DFT results

tungsten carbide (W3C) (#62), fixed Cr3C cell; HSE06; density of states within about 0.4 eV of the Fermi level 0.304 states/eV per atom
vanadium selenide (VSe2) (#164), non-spin-polarized; vdW-DF-C09; density of states within about 0.4 eV of the Fermi level 0.687 states/eV per atom
CdPb2ZnO4 (Imm2), at 5 GPa; r²SCAN; mean electron effective mass 0.62 electron masses
In2GaAlSe4 (I-4); HSE06; formation energy -0.61 eV per atom
PdAu5Ag4 intermetallic (#65); r2SCAN+rVV10; formation energy -0.08 eV per atom
U2PN2 (I4/mmm); HSE06; volume 15.3 Å³ per atom
ordered Sn0.5Ge0.5Pb2 (#8); PBEsol; density of states within about 0.2 eV of the Fermi level 0.224 states/eV per atom
Ag2ZnSiS4 (#7), 6 GPa; HSE06; calculated band gap 3.22 eV [experimental value: Ag2ZnSiS4 (Pc) at ambient pressure: optical gap = 3.28 eV (at an unstated temperature, by diffuse reflectance spectroscopy)]
Pb4SnSe3Te2 (#107), -2% (001) biaxial strain; PBEsol; volume 29.0 Å³ per atom
vanadium niobium oxide (VNbO5) (#129); r2SCAN+D3(BJ); hole mass (harmonic mean over directions) 2.266 m_e
PbSiCSn (#25); TPSS (remark: doubtful: it includes the strain energy of another functional's geometry); formation energy 0.62 eV per atom
Bi3AsS2Te4 (#160), fixed Bi3SbS2Te4 cell; r2SCAN+D3(BJ); mean distance to the nearest neighbour 2.948 Å; mean distance from the As site to its 3 nearest neighbours 2.662 Å
LaCoBi2 intermetallic (#129); PBEsol+DMFT; calculated band gap 0.00 eV
ScCu2Zn intermetallic (#123); HSE06; calculated band gap 0.00 eV
AgBC4PN3 (#160), [11-20] axis strained uniaxially by +2.4%; r²SCAN; energy relative to the unstrained cell 0.275 meV/atom; uniaxial stress, positive in tension 0.245 GPa
cesium cadmium titanium oxide (Cs2CdTiO4) (#82); PBEsol; lowest optical phonon at the zone centre (negative if imaginary) 37.87 cm⁻¹; mean electronic relative permittivity 3.697; long-wavelength refractive index (mean over directions) 1.923; birefringence (extraordinary less ordinary index) -0.049
ordered Al0.75Ga0.25PS3Se (#1); PBEsol; mean electron effective mass 0.70 electron masses
W3CrO12 (Cm), +3% biaxial strain in the (001) plane; PBEsol; energy relative to the unstrained cell 11.42 meV/atom; mean in-plane stress, positive in tension 5.004 GPa
Ru3GaC (Pm-3m); PBEsol; bulk modulus 276 GPa
TiMn4Mo intermetallic (#216); HSE06 (remark: doubtful: the average over energy may be far from the value at the Fermi level itself, and can even change the other way); density of states within about 0.2 eV of the Fermi level 0.784 states/eV per atom
C7H3IN4 (#4), 1.5 GPa; LDA (remark: doubtful); hole mass (harmonic mean over directions) 1.296 m_e
Co3Cu3Sn2 (Pmmm), +2% uniaxial strain along [010]; PBEsol; volume 12.9 Å³ per atom
KCdCl2Br (#123); PBEsol; formation energy -1.39 eV per atom
LiCu2TaSeS3 (#46); MACE-MPA-0 (machine-learned potential); shear modulus (Hill average) 13.44 GPa; Young's modulus (Hill average) 33.84 GPa; highest zone-centre vibration of the computed cell 409.1 cm⁻¹; energy relative to the Cm order 0.122 meV/atom; Poisson's ratio (Hill average) 0.259; longitudinal speed of sound in a polycrystal 3.142 km/s